Computed values

Q: What does PBEsol give for Sb2O3 (Pccn) (-0.75% uniaxial strain along [001])?
A: The lattice constant a is 4.919 Å, the lattice constant b is 12.26 Å, the lattice constant c is 5.341 Å, the density is 6.013 g/cm³, the mean distance to the nearest neighbour is 2.020 Å and the shortest distance from Sb to its first shell of neighbours is 2.009 Å.
As measured, Sb2O3 (Pccn) has a = 4.9, b = 12.449, c = 5.41 Å (diffraction, on the paper's own axes). As measured, unstrained Sb2O3 (valentinite, Pccn) has a density of 5.7 g/cm³.

Q: What does MACE-MPA-0 (machine-learned potential) give for Fe2Co7 (No. 162)?
A: The volume is 11.2 Å³/atom.

Task: estimate the PET-OMat-S (machine-learned potential) result for Ta7W (No. 12).
Answer: volume 18.0 Å³/atom

Q: What does r2SCAN give for NaCdAsO4 (No. 82) (keeping the NaZnAsO4 lattice)?
A: The electron effective mass is 0.41 m_e.

Q: What does HSE06 give for VCrC (P-31m)?
A: The formation energy is -0.04 eV/atom.

Q: What does SevenNet-0 (machine-learned potential) give for BaAl2PbO6 (No. 148)?
A: The formation energy is -2.31 eV/atom.

Q: What does PBEsol give for Ni2Mo3O8 (No. 186) ((0001) plane strained biaxially by -1%) (remark: doubtful: this method may have relaxed the cell to another structure than the given one)?
A: The density of states within about 0.4 eV of the Fermi level is 0.406 states/eV per atom, the spin polarisation near the Fermi level is -40.02 %, the largest spin moment on one atom is 1.461 μB, the energy relative to the unstrained cell is 2.399 meV/atom and the mean in-plane stress, positive in tension is -3.535 GPa.
Experimentally, unstrained Ni2Mo3O8 (hexagonal, polar honeycomb M2Mo3O8 type, P63mc) has an ordered moment of 1.1 μB (single crystal, for Ni, 2 K, single-crystal neutron diffraction).

Q: What does HSE06 give for ordered Ba0.5Sr0.5PO3 (No. 8)?
A: The calculated smallest direct gap is 1.673 eV.

Task: estimate the HSE06 result for ordered In0.5Ga0.5P0.25Sb0.75 (No. 115) (remark: doubtful: it includes the strain energy of another functional's geometry).
Answer: formation energy -0.23 eV/atom

Task: estimate the r2SCAN+D3(BJ) result for C10H8As3O6V (No. 5).
Answer: volume 12.9 Å³/atom

Q: What does PBEsol give for CuAu-type In0.5Ga0.5P ((001) plane strained biaxially by +2.4%)?
A: The calculated band gap is 0.80 eV.
Experiment gives In0.5Ga0.5P (phase not stated) a band gap of 1.83 eV (p-type layer in tandem cell).

Task: estimate the PET-OMat-S (machine-learned potential) result for LaMn2Sn2 (No. 139) (remark: without LO-TO splitting).
Answer: highest zone-center phonon 204 cm-1

Q: What does r2SCAN give for Zr2Si (No. 140) (-2.4% strain applied along the [110] axis)?
A: The density of states within about 0.2 eV of the Fermi level is 0.505 states/eV per atom, the energy relative to the unstrained cell is 7.486 meV/atom and the uniaxial stress, positive in tension is -5.110 GPa.

Task: estimate the WC result for ScAl6GaN8 (P3m1).
Answer: calculated smallest direct gap 3.075 eV

Task: estimate the PBEsol result for Gd3InO (No. 221).
Answer: density of states within about 0.2 eV of the Fermi level 1.127 states/eV per atom, spin polarisation near the Fermi level -51.71 % and largest spin moment on one atom 6.824 μB

Task: estimate the PET-OMAD-S (machine-learned potential) result for Mg2ZnBN3 (No. 194).
Answer: shear modulus (Hill average) 39.45 GPa, Young's modulus (Hill average) 106.2 GPa, elastic constant C11 183.5 GPa, elastic constant C12 95.33 GPa, elastic constant C13 57.92 GPa and elastic constant C33 242.9 GPa